Calculated properties

Heusler Co2MnSi in Fm-3m, no. 225
functional: r²SCAN+D4
enthalpy of formation: -0.52 eV per atom
experiment: formation enthalpy -169 kJ/mol (at 298 K, by direct synthesis calorimetry)

CeNi2Al3 in P6/mmm
functional: PBEsol
enthalpy of formation: -0.58 eV per atom

filled skutterudite CeFe4P12 in Im-3, no. 204
functional: vdW-DF2
enthalpy of formation: -0.42 eV per atom

TlHgCl3 in Pnma, no. 62
functional: BEEF-vdW
enthalpy of formation: -0.91 eV per atom

LiIn in Fd-3m, no. 227
functional: SCAN
enthalpy of formation: -0.43 eV per atom

AuSe in C2/m, no. 12
functional: r²SCAN0
enthalpy of formation: -0.16 eV per atom
experiment: formation enthalpy -1.9 kcal/mol (α, 298 K)

CdI2-type ZrSe2
functional: vdW-DF3-opt2
enthalpy of formation: -1.36 eV per atom

FeI2 in P-3m1, no. 164
functional: r²SCAN+rVV10
enthalpy of formation: -0.31 eV per atom
experiment: formation enthalpy -27 kcal/mol (298 K)